Simulation summary

DFT-r2SCAN gives a 2D form of GST-124 (uniaxial ΔL/L_0 = -0.5% along the in-plane direction orthogonal to a shortest lattice vector) a strain energy E_s of 0.210 meV/atom and a 2D uniaxial stress σ (positive in tension) of -0.498 N/m.
DFT-r2SCAN gives orthorhombic ordered Hf0.5Ti0.5O2 (Pmc21) (remark: without LO-TO splitting) a highest Γ-point phonon frequency of 986 1/cm.
DFT-PBE gives tetragonal magnesium dihydride an electron effective mass m* of 0.48 m_e.
WC gives trigonal Al2GaPAs2 (P3m1) a calculated lowest direct band-gap energy E_dir of 1.143 eV.
LAK predicts that orthorhombic lithium iron(II) phosphate (Pnma) ((001) plane strained biaxially by -0.5%) has a calculated VBM–CBM gap of 1.2 eV.
WC gives wolfram a volume of 16 Å^3/atom. Measurements on it find a volume of 15.85 Å³/atom (diffraction).
DFT (LDA) predicts that MoCo (R-3m) (remark: not the ground state) has a density of states within about 0.2 eV of the Fermi energy of 1.262 states/eV per atom, a Fermi-surface average of v_F of 4.071 10⁵ m/s, a degree of spin polarisation around E_F of 0.06 % and a maximum atom-resolved spin moment of 0.218 μ_B.
PBE+D3 gives LiInO2 (I41/amd) (-3.6% biaxial strain in the (001) plane) a volume of 11 Å^3/atom.
DFT-PBE predicts that cubic titanium orthosilicate (F-43m) (remark: doubtful) has a reciprocal of the direction-averaged inverse hole effective mass of 1.659 m_e.
DFT-PBE predicts that trigonal ordered Mg0.5Zn0.5O (P3m1) (P3m1 configuration, 12% heteroatomic pairs) has an E_rel (reference: P3m1 ordering, 38% unlike pairs) of 3.441 meV/atom.
PET-OMat-S (machine-learned potential) gives trigonal ordered Si0.5Sn0.5 (P-3m1) an E_f of 0.3 eV per atom.
DFT (LDA) gives tetragonal BaCsClBr2 (P4/mmm) (using the CsPbClBr2 cell parameters) a calculated VBM–CBM gap of 4.1 eV.